β-silicon nitride in P63/m, #176, -3% [1-100] uniaxial strain by DFT-r2SCAN → orientationally averaged effective hole mass (harmonic average) 0.988 m0, strain energy per atom 9.848 meV atom⁻¹, tension-positive uniaxial stress -9.870 GPa
Ti3P-type Nb3Si in P42/n, #86 by DFT (LDA) → DOS within ~0.4 eV of EF 0.714 states/eV per atom
tetragonal tantalum phosphide (TaP) in I41md, #109 by DFT-PBEsol → density ρ 11.38 g/cm³, ⟨dNN⟩ 2.511 Å, a-axis lattice constant 3.311 Å, c-axis lattice parameter 11.29 Å, mean P-site bond distance (CN = 6) 2.517 Å [experimental value: density 10.9 g/cm³ (NbAs type), a = 3.319, c = 11.341 Å (NbAs type)]
tetragonal Pb2SSe in P4/nmm, #129 by DFT (LDA) → volume 26.8 Å3/atom
cubic lutetium nitride (LuN) in Fm-3m, #225 by PBE+D3 → volume 13.2 Å3/atom [experimental value: volume 13.53 Å³/atom (diffraction)]
tetragonal PdNiSi2 in P4mm, #99, pressurized to 3 GPa by DFT-PBEsol → DOS within ~0.2 eV of EF 0.279 states/eV per atom, average Fermi velocity 6.409 10⁵ m/s
cubic SrCaZrTiO6 in F-43m, #216 by DFT-PBE → formation energy -3.17 eV per atom
monoclinic B3PAsSb in Cm, #8 by DFT (LDA) → electron band mass 0.30 m0
tetragonal Li2MgSb2O7 in I4/mmm, #139 by SevenNet-l3i5+D3(BJ) (machine-learned potential) → formation energy -1.74 eV per atom
tetragonal CdZnS2 in P-4m2, #115, +1% [110] uniaxial strain by GLLB-SC → orientationally averaged effective hole mass (harmonic average) 0.398 m0
monoclinic Sr2ZrHfO6 in C2/m, #12 by SevenNet-0 (machine-learned potential) → bulk modulus B0 156 GPa
tetragonal RbCdSb in P4/nmm, #129 by vdW-DF-cx → GH 13.35 GPa, E_VRH 34.03 GPa, C11 51.79 GPa, C12 14.23 GPa, C13 15.50 GPa, C33 35.13 GPa